Simulation summary

Q: What does HSEsol give for NiCo2Fe9Mn3 (Cm)?
A: The theoretical band gap E_g is 0.0 eV.

Q: What does r2SCAN+rVV10 give for a neutral Rh vacancy in Bi4Rh (C2/m) (cell size N_atoms = 30)?
A: The D(E) averaged from about 0.4 eV below to about 0.4 eV above E_F is 0.517 states/eV per atom.

Q: What does MS-B86bl give for the (0001) surface of Mn2Ga2Si (P-3m1) (14.9 Å film)?
A: The theoretical band gap E_g is 0.0 eV.

Q: What does HSEsol give for the (1 0 0) surface plane of Al5Pd2Ba (Immm) (10.4-Å-thick slab)?
A: The electron work function is 3.9 eV.

Task: estimate the DFT (PBEsol) result for TiVRhGa (F-43m).
Answer: Debye temperature from elastic constants 465.5 K

Q: What does DFT (r2SCAN) give for a neutral Cd vacancy in ilmenite cadmium metastannate (cell size N_atoms = 40)?
A: The net magnetic moment of the simulation cell (spin only) is 2 μB and the highest spin magnetic moment among all atomic sites is 0.186 μB.

Q: What does hybrid DFT (HSE06) give for CsRbSe6 (P1)?
A: The E_form is -0.6 eV atom⁻¹.

Task: estimate the mTASK result for the (0 0 1) surface plane of Ga12Mg (Im-3) (11.6-Å-thick slab).
Answer: D(E) averaged from about 0.2 eV below to about 0.2 eV above E_F 0.365 states/eV per atom

Task: estimate the DFT (PBEsol) result for Co4NiAg3 (Cmmm).
Answer: bulk modulus 175 GPa

Task: estimate the MACE-MPA-0 (machine-learned potential) result for a Cd-on-In substitution in In2RhMg6 (P31m) (1 in every 12 substituted).
Answer: energy of substitution 0.1 eV

Task: estimate the SOGGA result for the (0 0 1) surface plane of Nb2O2F3 (C2/c) (13.4-Å-thick slab).
Answer: theoretical band gap E_g 0.0 eV

Task: estimate the DFT (PBEsol) result for the (3 1 1) surface plane of uranium trisilicide (Pm-3m) (12.0-Å-thick slab).
Answer: surface energy 2.1 J/m²

Q: What does hybrid DFT (HSE06) give for a neutral Mn-on-Ni antisite in Mn5FeNi4 (P4/m) (30-atom cell, from the pure elements) (remark: doubtful: it includes the strain energy of another functional's geometry)?
A: The formation enthalpy is 2.0 eV.

Q: What does hybrid DFT (HSE06) give for MgY2Ag (Fm-3m)?
A: The D(E) averaged from about 0.4 eV below to about 0.4 eV above E_F is 0.704 states/eV per atom.

Task: estimate the N12 result for Au6Rb4Cs2SbAs3 (Pm).
Answer: E_form -0.4 eV atom⁻¹

Q: What does hybrid DFT (HSE06) give for Y4GeBiSe2 (P2/m)?
A: The D(E) averaged from about 0.4 eV below to about 0.4 eV above E_F is 0.241 states/eV per atom.

Q: What does vdW-DF2 give for In2ZnPdPt2Hf3 (Cm)?
A: The D(E) averaged from about 0.4 eV below to about 0.4 eV above E_F is 0.428 states/eV per atom.

Task: estimate the r2SCANh result for a neutral Hg vacancy in SnHgSrBa (F-43m) (cell size N_atoms = 32).
Answer: theoretical largest energy gap near the Fermi level 0.631 eV and theoretical energy of the lowest unoccupied state relative to the highest occupied state 0.631 eV

Q: What does PET-OMat-S+D3(BJ) (machine-learned potential) give for TiHf2S3Se3 (R3)?
A: The bulk modulus is 41 GPa.

Q: What does rev-vdW-DF2 give for the (10-11) surface plane of tungsten diboride (R-3m) (12.3-Å-thick slab)?
A: The theoretical band gap E_g is 0.0 eV.
As measured, bulk WB2 (P63/mmc) has a band gap of 0 eV (metallic, no gap).

Task: estimate the HISS result for the (0 0 1) surface plane of Al2CoHf (Cmcm) (13.2-Å-thick slab) (remark: doubtful: it includes the strain energy of another functional's geometry).
Answer: surface energy 2.3 J/m²

Task: estimate the hybrid DFT (HSE06) result for Br substituting for O in Sr4IrO6 (R-3c) (1 in 24).
Answer: theoretical largest energy gap near the Fermi level 1.739 eV, theoretical energy of the lowest unoccupied state relative to the highest occupied state 1.430 eV, net magnetic moment of the simulation cell (spin only) 3 μB and highest spin magnetic moment among all atomic sites 0.581 μB

Q: What does DFT (r2SCAN) give for a neutral Al-on-In antisite in LaInAl (P-6m2) (36-atom cell)?
A: The D(E) averaged from about 0.4 eV below to about 0.4 eV above E_F is 0.493 states/eV per atom.

Task: estimate the PET-OMat-S (machine-learned potential) result for NiPd2CoFe4 (P4mm).
Answer: E_form 0.0 eV atom⁻¹